When Sr2HfBiO6 in R3, No. 146 is calculated with SevenNet-l3i5 (machine-learned potential) (remark: without LO-TO splitting), the highest-frequency Γ mode without LO–TO splitting is 703 cm⁻¹.

When CoCu2In3 in P-3m1, No. 164 is calculated with PET-OMat-S (machine-learned potential) (remark: without LO-TO splitting), the highest-frequency Γ mode without LO–TO splitting is 165 cm⁻¹.

We ran PET-OMat-S (machine-learned potential) on InAu2Sb3 in Imm2, No. 44 (remark: without LO-TO splitting) and found that its highest-frequency Γ mode without LO–TO splitting is 155 cm⁻¹.

When Na4BaAs2 in R-3m, No. 166 is calculated with SevenNet-l3i5 (machine-learned potential) (remark: without LO-TO splitting), the highest-frequency Γ mode without LO–TO splitting is 192 cm⁻¹.

When Ba3SrNi2P2O12 in P-4m2, No. 115 is calculated with CHGNet 0.3.0 (machine-learned potential) (remark: without LO-TO splitting), the highest-frequency Γ mode without LO–TO splitting is 695 cm⁻¹.

When Lu3NbO7 in Pnma, No. 62 is calculated with MACE-MPA-0+D3(BJ) (machine-learned potential) (remark: without LO-TO splitting), the highest-frequency Γ mode without LO–TO splitting is 894 cm⁻¹.

When Mo4HfSiN2 in P-6m2, No. 187 is calculated with HSE (remark: without LO-TO splitting), the highest-frequency Γ mode without LO–TO splitting is 479 cm⁻¹.

We ran MACE-MPA-0 (machine-learned potential) on Ti5Mo4Ir in P4/mmm (remark: without LO-TO splitting) and found that its highest-frequency Γ mode without LO–TO splitting is 262 cm⁻¹.

We ran MACE-MPA-0 (machine-learned potential) on Ag3POTe3 in Cm (remark: without LO-TO splitting) and found that its highest-frequency Γ mode without LO–TO splitting is 930 cm⁻¹.

We ran MACE-MPA-0 (machine-learned potential) on PbZn4S5 in I4/mmm (remark: without LO-TO splitting) and found that its highest-frequency Γ mode without LO–TO splitting is 302 cm⁻¹.

When Cu2CdTiTe4 in I-42m, No. 121 is calculated with PET-OMat-S (machine-learned potential) (remark: without LO-TO splitting), the highest-frequency Γ mode without LO–TO splitting is 275 cm⁻¹.

We ran SevenNet-l3i5 (machine-learned potential) on FeCo3Ge in Cmcm, No. 63 (remark: without LO-TO splitting) and found that its highest-frequency Γ mode without LO–TO splitting is 301 cm⁻¹.

When ZrTi2SnS8 in P3m1 is calculated with rVV10 (remark: without LO-TO splitting), the highest-frequency Γ mode without LO–TO splitting is 357 cm⁻¹.

We ran r²SCAN on Mg4Sn2STe5 in P3m1, No. 156 (remark: without LO-TO splitting) and found that its highest-frequency Γ mode without LO–TO splitting is 272 cm⁻¹.

When chalcopyrite magnesium silicon nitride (+1.2% biaxial strain in the (001) plane) is calculated with GGA-PBEsol (remark: without LO-TO splitting), the highest-frequency Γ mode without LO–TO splitting is 862 cm⁻¹. In the lab, unstrained MgSiN2 (wurtzite-derived orthorhombic, Pna21) shows a highest zone-centre phonon of 1026 cm⁻¹ (powder, Raman).

When HfTa4W5 in P4/mmm, No. 123 is calculated with PET-OMAD-S (machine-learned potential) (remark: without LO-TO splitting), the highest-frequency Γ mode without LO–TO splitting is 195 cm⁻¹.

We ran PET-OMat-S (machine-learned potential) on ZrCu2Ni2In in P-4m2, No. 115 (remark: without LO-TO splitting) and found that its highest-frequency Γ mode without LO–TO splitting is 322 cm⁻¹.

When Ba2TlPCl2 in P-6m2, No. 187 (-0.75% uniaxial strain along [1-100]) is calculated with r²SCAN (remark: without LO-TO splitting), the highest-frequency Γ mode without LO–TO splitting is 251 cm⁻¹.

When HgMgTe2 in R3m, No. 160 is calculated with r²SCAN (remark: without LO-TO splitting), the highest-frequency Γ mode without LO–TO splitting is 242 cm⁻¹.

We ran SOGGA on MgSnTe2 in P4/nmm, No. 129 (remark: without LO-TO splitting) and found that its highest-frequency Γ mode without LO–TO splitting is 239 cm⁻¹.

We ran MACE-MPA-0 (machine-learned potential) on LaFe7O12 in Im-3, No. 204 (remark: without LO-TO splitting) and found that its highest-frequency Γ mode without LO–TO splitting is 495 cm⁻¹.

When Zr6NiIn2 in P-62m is calculated with SevenNet-l3i5 (machine-learned potential) (remark: without LO-TO splitting), the highest-frequency Γ mode without LO–TO splitting is 204 cm⁻¹.

When Ba3CaS4 in P4/mmm, No. 123 is calculated with GGA-PBEsol (remark: without LO-TO splitting), the highest-frequency Γ mode without LO–TO splitting is 281 cm⁻¹.

When B1 scandium nitride is calculated with GGA-PBEsol (remark: without LO-TO splitting), the highest-frequency Γ mode without LO–TO splitting is 304 cm⁻¹. As measured, ScN (Fm-3m) has a highest zone-centre phonon of 340.7 cm⁻¹ (film, spectroscopic ellipsometry).